Computed values

We ran GW (G0W0 from HSE06) on C2 Cl4 S2 (space group P2_1/c) (pressure: 6 GPa) and found that its computed smallest valence-to-conduction band gap at the same k-point is 5.066 eV. When Ca4 Sn1 Te5 (space group I4/mmm) is calculated with DSH, the computed smallest valence-to-conduction band gap at the same k-point is 1.105 eV. When CdSiO3 (space group Ibam) is calculated with WC, the computed smallest valence-to-conduction band gap at the same k-point is 2.687 eV. Experimentally, CdSiO3 (P21/c) has a band gap of 5.1 eV (powder, 10 K, synchrotron UV-VUV luminescence excitation edge). When O5 Pb1 Sr4 (space group I4) is calculated with RS-DDH, the computed smallest valence-to-conduction band gap at the same k-point is 4.776 eV.